CsLaTh2O6 (space group P21/m), (001) surface plane
functional: DFT (r2SCAN)
semilocal ionisation energy: 2.12 eV
semilocal electron affinity: -1.39 eV

WPd3 (space group R-3m)
functional: DFT (r2SCAN)
density: 13.82 g/cm³
energy above competing phases: 92 meV/atom
cohesive energy: 5.06 eV/atom
states at Fermi level: 1.17 per eV per atom

GeSeS (space group Pc)
functional: DFT (r2SCAN)
electronic permittivity by r2SCAN: 5.45

Mg3Sn3Sb2I12 (space group P3m1)
functional: r2SCAN+rVV10
volume: 37.0 Å³ per atom

lithium aluminum telluride (space group R3)
functional: r2SCAN+rVV10
shear modulus: 5 GPa
Young's modulus: 14 GPa

Ca3BiI3 (space group Pmmm)
functional: DFT (r2SCAN)
electronic permittivity by r2SCAN: 5.19

Sr2IrO4 (space group Cmce)
functional: SCAN
largest atomic moment: 0.34 μB
magnetisation: 0.00 T
lead of parallel spins over the best other order: -21 meV per magnetic atom
observed: Sr2IrO4 (I41/acd): saturation moment per atom = 0.0071 μB (polycrystal, 5 K, weak ferromagnet, value at 70 kOe, magnetometry); Sr2IrO4 (tetragonal layered perovskite, I41/acd): ordered moment = 0.208 μB (single crystal, for Ir, 4 K, single-crystal neutron diffraction)

Li2ScHfN3 (space group P21/c)
functional: hybrid DFT (HSE06)
computed least direct gap: 2.50 eV
computed band gap with spin-orbit coupling: 2.36 eV